We ran DFT-r2SCAN on Ti9O4N7 (P-3m1) and found that its volume is 10.2 Å³/atom.
We ran DFT-r2SCAN on Co9S4 (I4/m) and found that its volume is 12.9 Å³/atom.
We ran DFT-r2SCAN on RbHfAsSe (P4/nmm) and found that its volume is 32.4 Å³/atom.
When Rh5Bi8 (C2/m) is calculated with r²SCAN+rVV10, the volume is 23.5 Å³/atom.
When MnFeGe (Pnma) is calculated with DFT-r2SCAN, the volume is 13.3 Å³/atom.
When Na2CuSb (P63/mmc) is calculated with rev-vdW-DF2, the volume is 23.3 Å³/atom.
When CsLa4InTe4 (R-3m) is calculated with r²SCAN+rVV10, the volume is 37.5 Å³/atom.
When AlAsO4 (P-1) is calculated with DFT-r2SCAN, the volume is 11.2 Å³/atom. Experimentally, AlAsO4 (P3121) has a volume of 13.61 Å³/atom (173 K, diffraction).